When monoclinic GaAl<sub>5</sub>P<sub>6</sub> (Cm, monoclinic) ((100) biaxial strain, ε = +1%) is calculated with GGA-PBEsol, the electron effective mass is 0.34 mₑ. We ran PET-MAD-S 1.6 (machine-learned potential) on orthorhombic GaAl<sub>3</sub>As<sub>4</sub> (Amm2, orthorhombic) ((100) biaxial strain, ε = +2.4%) (remark: without LO-TO splitting) and found that its maximum zone-center phonon frequency (no LO-TO splitting) is 368 cm-1. When orthorhombic NbMoGe<sub>2</sub>Si<sub>2</sub> (F222, orthorhombic) is calculated with r²SCAN, the mean atomic volume is 14.9 Å³/atom. We ran LDA on rhombohedral Sc<sub>4</sub>AlN<sub>5</sub> (R-3m, rhombohedral) ((0001) biaxial strain, ε = +1%) and found that its mean atomic volume is 10.5 Å³/atom. We ran GGA-PBEsol on α-V2O5 (Pmmn) and found that its mean atomic volume is 12.5 Å³/atom. As measured, V2O5 (Pmmn) has a volume of 12.65 Å³/atom (diffraction). When tetragonal Pb<sub>2</sub>SnTiO<sub>6</sub> (P4/mmm, tetragonal) is calculated with MACE-MPA-0 (machine-learned potential), the K<sub>0</sub> is 161 GPa. When Sr2HfRuO6 (C2/m) (+2% biaxial strain in the (001) plane, other dimensions held) is calculated with MACE-MPA-0 (machine-learned potential), the E<sub>strained</sub> − E<sub>unstrained</sub> is 11.13 meV atom⁻¹ and the average in-plane normal stress (+ tensile, − compressive) is 6.511 GPa. We ran GGA-PBEsol on BaSrNBr (R3m) and found that its ε(0) is 19.4. When K4LiAlF8 (C2/m) is calculated with PET-MAD-S 1.6 (machine-learned potential), the lowest optical-branch frequency at the BZ center (negative for an imaginary mode) is 62.28 cm-1. We ran r2SCAN+rVV10 on monoclinic WMo<sub>3</sub>Te<sub>8</sub> (Pm, monoclinic) ((001) biaxial strain, ε = -2%) and found that its near-Fermi-level density of states (DOS, window half-width ≈ 0.4 eV) is 0.286 states/eV per atom. When orthorhombic IrNiSi<sub>2</sub> (Pmn2<sub>1</sub>, orthorhombic) is calculated with GGA-PBE, the mean atomic volume is 13.6 Å³/atom. When Ruddlesden–Popper Li<sub>2</sub>SrNb<sub>2</sub>O<sub>7</sub> (I4/mmm, tetragonal) ((001)-plane biaxial strain: +2%, cell clamped out of plane) is calculated with HSE06@PBE, the calculated E<sub>gap</sub> is 3.50 eV. When monoclinic ScGaN<sub>2</sub> (C2, monoclinic) is calculated with GGA-PBE, the mean atomic volume is 10.7 Å³/atom. We ran GGA-PBEsol on orthorhombic SrZrO<sub>3</sub> (Imma, orthorhombic) and found that its calculated minimum direct band gap is 3.673 eV. We ran GGA-PBE on L12 HfIr<sub>3</sub> and found that its lowest optical-branch frequency at the BZ center (negative for an imaginary mode) is 126.8 cm-1. When orthorhombic NaLiB<sub>2</sub>F<sub>8</sub> (Amm2, orthorhombic) is calculated with GGA-PBEsol, the electron effective mass is 0.67 mₑ. When InAl5Sb6 (P3m1) is calculated with r²SCAN (remark: doubtful: it includes the strain energy of another functional's geometry), the formation enthalpy is -0.24 eV atom⁻¹. When monoclinic MgSiO<sub>3</sub> (C2/m, monoclinic) ((100) biaxial strain, ε = +1.5%) is calculated with rigid-ion Morse (force field), the E<sub>strained</sub> − E<sub>unstrained</sub> is 4.125 meV atom⁻¹ and the average in-plane normal stress (+ tensile, − compressive) is 4.291 GPa. We ran GGA-PBE on monoclinic Sc<sub>2</sub>GaAl<sub>3</sub>N<sub>6</sub> (Cm, monoclinic) and found that its shortest Al–neighbor distance in the first coordination shell is 2.001 Å and its longest center-to-vertex distance in the Al coordination polyhedron is 2.167 Å. When PbSrZr2O6 (Cm) is calculated with HSE06@PBE, the calculated E<sub>gap</sub> is 5.02 eV. We ran PBE+D3 on monoclinic Ge<sub>8</sub>Si<sub>7</sub>C (Cm, monoclinic) (-2.4% uniaxial deformation along [001], cell otherwise fixed) and found that its near-Fermi-level density of states (DOS, window half-width ≈ 0.4 eV) is 0.081 states/eV per atom. When a sheet of TaPtS4 (+4.5% biaxial strain in its plane) is calculated with RPBE+SOC, the near-Fermi-level density of states (DOS, window half-width ≈ 0.2 eV) is 0.557 states/eV per atom. We ran GGA-PBE on trigonal TiTaN<sub>2</sub> (P-3m1, trigonal) and found that its formation enthalpy is -1.17 eV atom⁻¹. We ran PET-MAD-S 1.6 (machine-learned potential) on tetragonal ZrMoC<sub>2</sub> (P4/mmm, tetragonal) and found that its Voigt–Reuss–Hill shear modulus is 124.8 GPa, its polycrystalline Young's modulus (Hill) is 321.4 GPa, its C11 is 387.8 GPa, its C12 is 257.7 GPa, its C13 is 109.7 GPa and its C33 is 542.7 GPa. When trigonal In<sub>2</sub>BN<sub>3</sub> (P3m1, trigonal) is calculated with GGA-PBEsol (remark: doubtful: the gap is so narrow that the bands may be inverted), the m<sub>h</sub>* (harmonic average over directions) is 0.158 mₑ. We ran PET-OMat-S (machine-learned potential) on rhombohedral Hf<sub>6</sub>ZrC<sub>4</sub>N<sub>3</sub> (R3m, rhombohedral) and found that its mean atomic volume is 12.2 Å³/atom. We ran GGA-PBE on PX-phase PbTiO<sub>3</sub> ((001) biaxial strain, ε = -1.5%) and found that its mean atomic volume is 14.9 Å³/atom. Experiment gives unstrained PbTiO3 (I4/m) a volume of 14.65 Å³/atom (293 K, diffraction). We ran LDA on orthorhombic Sc<sub>3</sub>AlN<sub>4</sub> (Cmmm, orthorhombic) ([001] axis strained uniaxially by +1%) and found that its E<sub>strained</sub> − E<sub>unstrained</sub> is 1.265 meV atom⁻¹ and its tension-positive uniaxial stress is 4.111 GPa. We ran PBE0 on monoclinic LaScSi<sub>2</sub>O<sub>7</sub> (C2, monoclinic) (16 GPa) and found that its calculated E<sub>gap</sub> is 7.67 eV. When rhombohedral SrPbTiSnO<sub>6</sub> (R3m, rhombohedral) ([0001] axis strained uniaxially by -0.75%) is calculated with GGA-PBE, the mean atomic volume is 13.2 Å³/atom. When orthorhombic TiO<sub>2</sub> (Pnma, orthorhombic) is calculated with revTPSS (remark: doubtful: it includes the strain energy of another functional's geometry), the energy relative to the Pbca phase is 76.83 meV atom⁻¹. We ran GGA-PBEsol on triclinic Mg<sub>3</sub>ZnSi<sub>4</sub>As<sub>8</sub> (P1, triclinic) and found that its mean atomic volume is 23.0 Å³/atom.